Calculated properties

When a two-dimensional (2D) nanosheet of germanium phosphide (C2/m, no. 12) (layer number N = 1) is calculated with PBE0@PBE, the ionization potential (IP) is 6.28 eV.

We ran PBEsol+D3 on Li_i⁰ in Sb2SSeI2 (Pmn21, no. 31) (24-atom supercell, referenced to the pure elements) (remark: doubtful: it includes the strain energy of another functional's geometry) and found that its E_form is -0.87 eV.

When the (10-10) facet of MgYGa (P-62m, no. 189) (thickness t = 18.5 Å) is calculated with r2SCAN, the workfunction is 3.29 eV.

When Se_S⁰ in Cd3SSe2 (P-3m1, no. 164) (24 atoms/cell) is calculated with PBEsol, the mean outward NN displacement Δr around the defect is 0.050 Å and the displacement d_max of the most displaced host atom is 0.050 Å.

When a (110)-oriented slab of lithium zinc phosphide (approx. thickness 14 Å, Ag instead of the outermost Li) is calculated with PBE, the electron affinity (EA) is 3.95 eV.

We ran PET-MAD-S 1.6 (machine-learned potential) on Ti4CN3 (Pmmm, no. 47) and found that its bulk elastic modulus is 252 GPa.

We ran PBE on Fe2Ni4LiZnAl4 (Pm, no. 6) and found that its DOS within ~0.4 eV of E_F is 0.632 states/eV per atom, its spin polarization P close to the Fermi level is -17.75 %, its maximum site-projected spin moment is 1.332 Bohr magnetons and its alloy formation enthalpy from the Pm parent compounds FeNi2ZnAl2 and FeNi2LiAl2 is 2.609 meV atom⁻¹.

We ran PET-OMAD-S (machine-learned potential) on the (111) facet of fcc gold (thickness t = 7.0 Å) and found that its surface energy is 0.98 J/m². In the lab, Au (Fm-3m) shows a mean surface energy of 1.4 J/m² (solid-vapor).

We ran PBEsol on GeSiO4 (C2221, no. 20) and found that its lattice constant a is 7.043 Å, its unit-cell parameter b is 7.046 Å, its unit-cell edge length c is 6.997 Å, its ρ is 3.151 g cm⁻³, its average nearest-neighbor distance is 1.660 Å and its mean Ge–neighbor distance (4 nearest neighbors) is 1.760 Å.

When the (100) facet of orthorhombic osmium diboride (thickness t = 5.7 Å) is calculated with PBE (remark: doubtful: it includes the strain energy of another functional's geometry), the surface energy is 2.58 J/m².

We ran LDA on PtPdSi2 (Pmn21) and found that its minimum optical phonon frequency ω_min at the Γ point (imaginary modes negative) is 63.59 1/cm.

When TiO2 (P3221) is calculated with WC, the volume is 19.6 A^3/atom. Experimentally, TiO2 (P42/mnm) has a volume of 10.41 Å³/atom (diffraction).

We ran PBE on As_N in Ga3NP2 (P3m1, no. 156) (1-in-4 replacement) (remark: doubtful: it includes the strain energy of another functional's geometry) and found that its ΔE_sub is -1.25 eV.

We ran r2SCAN on TiNbSiGe (Cm, no. 8) and found that its DOS within ~0.2 eV of E_F is 0.418 states/eV per atom and its mean carrier speed at the Fermi energy is 5.269 10⁵ m/s.

When Bi_S (site 6 of 8) in NbWMo2S8 (P1, no. 1) (1-in-16 replacement) is calculated with r2SCAN (remark: doubtful: the average over energy may be far from the value at the Fermi level itself, and can even change the other way), the DOS within ~0.4 eV of E_F is 0.224 states/eV per atom.

We ran PBE on a neutral Ru-on-W antisite in WRu (P-6m2) (36-atom cell) and found that its DOS within ~0.4 eV of E_F is 0.836 states/eV per atom.

When La_Ba in BaSrCuO2Br (R3m, no. 160) (1-in-4 replacement) is calculated with LDA (remark: doubtful: the moment doesn't fit the electron count, so bands are partly filled on this k-mesh), the net spin magnetic moment per cell is 0.778 Bohr magnetons and the maximum site-projected spin moment is 0.017 Bohr magnetons.

When a two-dimensional (2D) nanosheet of CuGaI4 (C2/m, no. 12) (layer number N = 1) is calculated with LDA, the formation energy from the elements is -0.64 eV atom⁻¹.

When Bi_Te (site 3 of 3) in Ga4Te3Se (P-3m1, no. 164) (1-in-18 replacement) is calculated with LDA (remark: doubtful: it includes the strain energy of another functional's geometry), the ΔE_sub is 1.24 eV.

When Zr4C3N (Pm-3m, no. 221) is calculated with PBE, the ρ is 6.724 g cm⁻³, the average nearest-neighbor distance is 2.340 Å, the lattice constant a is 4.679 Å, the mean N–neighbor distance (6 nearest neighbors) is 2.340 Å and the mean C–neighbor distance (6 nearest neighbors) is 2.340 Å.

When the (110) facet of NbRu2Al (P4/mmm, no. 123) (thickness t = 4.3 Å) is calculated with LDA, the average nearest-neighbor distance is 2.537 Å, the extent of the slab's atomic coordinates along the surface normal is 2.308 Å and the shortest nearest-neighbor distance is 2.526 Å.

When the (11-20) facet of TlBiSeTe (R3m, no. 160) (thickness t = 8.7 Å) is calculated with optB88-vdW, the electron affinity (EA) is 3.91 eV.

When Sc2In2AlN5 (R3m) is calculated with PBE (remark: doubtful: it includes the strain energy of another functional's geometry), the formation energy from the elements is -0.80 eV atom⁻¹.

When the (100) facet of CoNiGeSi (P21, no. 4) (thickness t = 4.5 Å) is calculated with r2SCAN, the DOS within ~0.2 eV of E_F is 0.645 states/eV per atom.